Sc4ZrHg (P4/mmm, tetragonal)
functional: MS1
N(E) within ~0.2 eV of EF: 1.345 states/eV per atom

WRu2Zn (P4/mmm, tetragonal), keeping the WCo2Zn lattice
functional: HSE06
N(E) within ~0.2 eV of EF: 0.707 states/eV per atom
Fermi velocity averaged over the Fermi surface: 6.417 10⁵ m/s

Y2RuZnC (P4/mmm, tetragonal), (100)-plane biaxial strain: +2%, cell clamped out of plane
functional: r²SCAN
N(E) within ~0.2 eV of EF: 0.276 states/eV per atom
energy relative to the unstrained structure: 16.05 meV/atom
direction-averaged in-plane stress σip (positive for tension): 6.406 GPa

MoCu8 (I4/mmm, tetragonal)
functional: GGA-PBEsol
N(E) within ~0.2 eV of EF: 0.495 states/eV per atom

ordered Mg1.5Zn0.5Cu (Cmmm, orthorhombic)
functional: GGA-PBEsol
N(E) within ~0.2 eV of EF: 0.308 states/eV per atom

NbCu7 (Fm-3m)
functional: LDA
N(E) within ~0.2 eV of EF: 0.943 states/eV per atom
spin polarization P close to the Fermi level: 5.47 %
highest spin moment of any atom: 0.516 Bohr magnetons

Cd3In2Al (Cmmm, orthorhombic), -1.2% (001) biaxial strain
functional: BEEF-vdW
N(E) within ~0.2 eV of EF: 0.379 states/eV per atom

In2Sn2O5 (P-3m1, trigonal), keeping the In2Zn2O5 lattice
functional: rev-vdW-DF2
N(E) within ~0.2 eV of EF: 0.083 states/eV per atom

calcium iridate (P6_322, hexagonal), +0.5% (0001) biaxial strain
functional: LDA
N(E) within ~0.2 eV of EF: 0.550 states/eV per atom

NiSnPd3Al (P-6m2, hexagonal)
functional: HSE06
N(E) within ~0.2 eV of EF: 0.314 states/eV per atom

FeAg2CuO4 (P2/m, monoclinic)
functional: TASK
N(E) within ~0.2 eV of EF: 0.568 states/eV per atom
spin polarization P close to the Fermi level: 21.25 %
highest spin moment of any atom: 3.790 Bohr magnetons

CeMnNiGe2 (I-4m2, tetragonal)
functional: GGA-PBEsol
remark: doubtful: the average over energy may be far from the value at the Fermi level itself, and can even change the other way
N(E) within ~0.2 eV of EF: 1.492 states/eV per atom
spin polarization P close to the Fermi level: 20.52 %

RuAg2Cu3 (P3m1, trigonal), +1.2% (0001) biaxial strain
functional: r2SCAN-L
N(E) within ~0.2 eV of EF: 0.535 states/eV per atom
spin polarization P close to the Fermi level: 4.35 %

Ti3Pd2PtIn3 (P-62m, hexagonal)
functional: GGA-PBEsol
N(E) within ~0.2 eV of EF: 0.690 states/eV per atom
spin polarization P close to the Fermi level: -12.75 %
highest spin moment of any atom: 0.313 Bohr magnetons

AuAg2S2 (C2/m, monoclinic)
functional: LDA
N(E) within ~0.2 eV of EF: 0.147 states/eV per atom

CdV2S6 (C2/m, monoclinic), keeping the MnV2S6 lattice
functional: optB88-vdW
remark: doubtful
N(E) within ~0.2 eV of EF: 0.436 states/eV per atom

ScPdGa (P-6m2, hexagonal)
functional: r²SCAN
N(E) within ~0.2 eV of EF: 0.550 states/eV per atom
Fermi velocity averaged over the Fermi surface: 4.654 10⁵ m/s
G_Hill: 41.14 GPa
Hill Young's modulus EH: 109.8 GPa
energy relative to the Pnma phase: 49.40 meV/atom
Hill-averaged Poisson ratio: 0.334

MnCo2Ge (Fm-3m, cubic), +2% (111) biaxial strain
functional: rVV10
N(E) within ~0.2 eV of EF: 0.330 states/eV per atom
Fermi velocity averaged over the Fermi surface: 4.934 10⁵ m/s
spin polarization P close to the Fermi level: 98.54 %
highest spin moment of any atom: 2.977 Bohr magnetons
expt.: unstrained MnCo2Ge (Fm-3m): ordered moment = 3.25 μB (for Mn, XMCD)

PtAg3 (I4/mmm, tetragonal), keeping the PtZn3 lattice
functional: GGA-PBEsol
N(E) within ~0.2 eV of EF: 0.293 states/eV per atom
Fermi velocity averaged over the Fermi surface: 9.313 10⁵ m/s
G_Hill: 74.65 GPa
Hill Young's modulus EH: 208.8 GPa
elastic stiffness constant C11: 399.7 GPa
elastic stiffness constant C12: 366.6 GPa

Au2PBi (I-42d, tetragonal)
functional: SCAN+rVV10
N(E) within ~0.2 eV of EF: 0.450 states/eV per atom

Ti5VAlC3 (R3m, rhombohedral), +0.5% [0001] uniaxial strain
functional: r²SCAN
N(E) within ~0.2 eV of EF: 0.507 states/eV per atom
spin polarization P close to the Fermi level: 46.82 %
highest spin moment of any atom: 1.321 Bohr magnetons

CoNi2Ge (P4/mmm, tetragonal)
functional: optB88-vdW+SOC
N(E) within ~0.2 eV of EF: 0.877 states/eV per atom
highest spin moment of any atom: 0.585 Bohr magnetons
maximum absolute local orbital moment: 0.047 Bohr magnetons

UPdSn (P6_3/mmc, hexagonal)
functional: r²SCAN
N(E) within ~0.2 eV of EF: 0.665 states/eV per atom
spin polarization P close to the Fermi level: 39.01 %
highest spin moment of any atom: 2.806 Bohr magnetons
expt.: UPdSn (GaGeLi type, P63mc): ordered moment = 2 μB (for U, approximate value)

NbRuIrCu (Pmmm)
functional: revTPSS
N(E) within ~0.2 eV of EF: 0.914 states/eV per atom
Fermi velocity averaged over the Fermi surface: 2.865 10⁵ m/s

A-cerium(III) oxide
functional: GGA-PBEsol
remark: doubtful
N(E) within ~0.2 eV of EF: 1.701 states/eV per atom

zinc peroxide (I4_1/amd, tetragonal)
functional: TASK
N(E) within ~0.2 eV of EF: 0.756 states/eV per atom

NiPt2Cu3 (Pmmm, orthorhombic)
functional: rMS-RPBEl
N(E) within ~0.2 eV of EF: 0.647 states/eV per atom
spin polarization P close to the Fermi level: -34.99 %
highest spin moment of any atom: 0.875 Bohr magnetons

Ba2ReNiO6 (Fm-3m, cubic)
functional: GGA-PBEsol
N(E) within ~0.2 eV of EF: 0.679 states/eV per atom
spin polarization P close to the Fermi level: 15.19 %
highest spin moment of any atom: 1.370 Bohr magnetons
expt.: Ba2ReNiO6 (six-layer hexagonal, P3m1): ordered moment = 1.6 μB (for Ni, along c, neutron powder diffraction)

Pb2ZnSnTe4 (P4/mmm)
functional: LDA
N(E) within ~0.2 eV of EF: 0.230 states/eV per atom

Ni3AgPb2Bi (Cm, monoclinic), keeping the Ni3AgSn2Bi lattice
functional: r²SCAN
N(E) within ~0.2 eV of EF: 0.515 states/eV per atom

Ru3Co2Ga5 (R-3m, rhombohedral), keeping the Ru3Co2Al5 lattice
functional: GGA-PBEsol
N(E) within ~0.2 eV of EF: 0.621 states/eV per atom

V5Ru4Pt (P4/mmm), on the lattice of V5Ru4Co
functional: BLYP
N(E) within ~0.2 eV of EF: 1.606 states/eV per atom
spin polarization P close to the Fermi level: 25.53 %
highest spin moment of any atom: 0.732 Bohr magnetons